Simulation summary

Crystal & Space group & Case & Theory & Result & experiment \\
\hline
tetragonal moly disilicide & - & - & PET-OMat (a learned potential that was trained on PBE), at its own relaxed structure and not DFT's & volume per atom 13.6 Å³/atom & volume = 13.42 Å³/atom (diffraction) \\
h-yttrium manganate & No. 185 & r2SCAN+U relaxed structure & PBEsol with its own U and V & m_spin(Mn) 3.33 Bohr magnetons & ordered moment = 3.3 μB (for Mn, 10 K, neutron powder diffraction) \\